{"compound": "tetragonal Zr-Al compound Zr₅Al₃", "space_group": "I4/mcm, no. 140", "experiment": "formation enthalpy = -384 kJ/mol (Knudsen effusion)", "method": "DFT (r2SCAN)", "formation energy per atom [eV/atom]": -0.43}
{"compound": "ZrVSe2", "space_group": "P21/m", "method": "DFT (r2SCAN)", "formation energy per atom [eV/atom]": -1.22}
{"compound": "orthorhombic Gd₂FeC₂Br", "space_group": "Amm2, no. 38", "method": "r²SCAN+rVV10", "formation energy per atom [eV/atom]": -0.73}
{"compound": "trigonal K₂SnSb₂Te₆", "space_group": "P3̄1m, no. 162", "method": "DFT (r2SCAN)", "formation energy per atom [eV/atom]": -0.47}
{"compound": "tetragonal Mg-Mn-Sn compound MgMnSn", "space_group": "P4/nmm, no. 129", "method": "DFT (r2SCAN)", "formation energy per atom [eV/atom]": -0.17}
{"compound": "cubic rubidium iodide", "space_group": "F4̄3m, no. 216", "experiment": "RbI (cubic, Fm-3m): formation enthalpy = -334 kJ/mol (298 K)", "method": "DFT (r2SCAN)", "formation energy per atom [eV/atom]": -1.59}
{"compound": "KMnCl3", "space_group": "Pm-3m", "experiment": "KMnCl3 (phase not stated): formation enthalpy = -223.4 kcal/mol, or -1.938 eV/atom (298 K, solution calorimetry)", "method": "r²SCAN+rVV10", "formation energy per atom [eV/atom]": -1.94}
{"compound": "hexagonal Ti₆CuGe₂ (titanium copper germanide)", "space_group": "P6̄2m, no. 189", "method": "DFT (r2SCAN)", "formation energy per atom [eV/atom]": -0.44}
{"compound": "hexagonal Pd₆Sn₂Si (palladium tin silicide)", "space_group": "P6̄2m, no. 189", "method": "DFT (r2SCAN)", "formation energy per atom [eV/atom]": -0.62}
{"compound": "hexagonal TiIrP (titanium iridium phosphide)", "space_group": "P6̄2m, no. 189", "method": "DFT (r2SCAN)", "formation energy per atom [eV/atom]": -1.07}
{"compound": "tetragonal Fe₂TeF₄", "space_group": "I4/mmm, no. 139", "method": "r²SCAN+U", "formation energy per atom [eV/atom]": -1.81}
{"compound": "tetragonal ZrReTe (zirconium rhenium telluride)", "space_group": "P4/nmm, no. 129", "method": "r²SCAN+rVV10", "formation energy per atom [eV/atom]": -0.32}
{"compound": "hexagonal LiYbAs (lithium ytterbium arsenide)", "space_group": "P6̄2m, no. 189", "method": "r²SCAN+rVV10", "formation energy per atom [eV/atom]": -1.22}
{"compound": "orthorhombic MnFe₂B (manganese iron boride)", "space_group": "Pnma, no. 62", "method": "DFT (PBE)", "formation energy per atom [eV/atom]": -0.20}
{"compound": "tetragonal Hf-Pd compound Hf₅Pd₁₄", "space_group": "P4/m, no. 83", "method": "DFT (r2SCAN)", "formation energy per atom [eV/atom]": -0.78}
{"compound": "hexagonal Re₂CoN (rhenium cobalt nitride)", "space_group": "P6̄m2, no. 187", "method": "DFT (r2SCAN)", "formation energy per atom [eV/atom]": 0.17}
{"compound": "trigonal Gd₃CNF₂", "space_group": "P3̄m1, no. 164", "method": "r²SCAN+rVV10", "formation energy per atom [eV/atom]": -2.34}
{"compound": "rhombohedral Sr₃ZnRhO₆ (strontium zinc rhodium oxide)", "space_group": "R3̄c, no. 167", "method": "DFT (r2SCAN)", "formation energy per atom [eV/atom]": -2.27}
{"compound": "Ba2Zn2GaGe", "space_group": "P-6m2", "method": "DFT (r2SCAN)", "formation energy per atom [eV/atom]": -0.48}
{"compound": "cubic Tl₃NbSe₄ (thallium niobium selenide)", "space_group": "I4̄3m, no. 217", "method": "r²SCAN+rVV10", "formation energy per atom [eV/atom]": -0.68}
{"compound": "orthorhombic Sr₂Mn₂O₅ (strontium manganese oxide)", "space_group": "Amm2, no. 38", "method": "r²SCAN+U", "formation energy per atom [eV/atom]": -2.51}
{"compound": "orthorhombic KCuThSe₃ (potassium copper thorium selenide)", "space_group": "Cmcm, no. 63", "method": "r²SCAN+rVV10", "formation energy per atom [eV/atom]": -1.53}
{"compound": "BaPt5Ge3", "space_group": "Cmcm", "method": "DFT (r2SCAN)", "formation energy per atom [eV/atom]": -0.68}
{"compound": "orthorhombic Rb₂Pt₃S₄ (rubidium platinum sulfide)", "space_group": "Fddd, no. 70", "method": "DFT (r2SCAN)", "formation energy per atom [eV/atom]": -0.86}
{"compound": "monoclinic RaNiMn₂O₆ (radium nickel manganese oxide)", "space_group": "Cm, no. 8", "method": "DFT (r2SCAN)", "formation energy per atom [eV/atom]": -2.14}
{"compound": "rhombohedral AgCr₂S₄ (silver chromium sulfide)", "space_group": "R3m, no. 160", "method": "DFT (r2SCAN)", "formation energy per atom [eV/atom]": -0.73}
{"compound": "rhombohedral Tb₃ScS₆ (terbium scandium sulfide)", "space_group": "R3, no. 146", "method": "DFT (r2SCAN)", "formation energy per atom [eV/atom]": -2.33}
{"compound": "Ca4Ni3C5", "space_group": "C2/m", "system": "no spin", "method": "DFT (r2SCAN)", "formation energy per atom [eV/atom]": -0.23}
{"compound": "trigonal thulium oxide selenide", "space_group": "P3̄m1, no. 164", "method": "DFT (r2SCAN)", "formation energy per atom [eV/atom]": -3.48}
{"compound": "NiV2Br6", "space_group": "P2/m", "method": "r²SCAN+rVV10", "formation energy per atom [eV/atom]": -1.05}
{"compound": "tetragonal KPt₄Ge₂ (potassium platinum germanide)", "space_group": "I4₁/amd, no. 141", "method": "DFT (r2SCAN)", "formation energy per atom [eV/atom]": -0.37}
{"compound": "tetragonal calcium tetrafluoroberyllate", "space_group": "I4₁/a, no. 88", "method": "DFT (r2SCAN)", "formation energy per atom [eV/atom]": -3.89}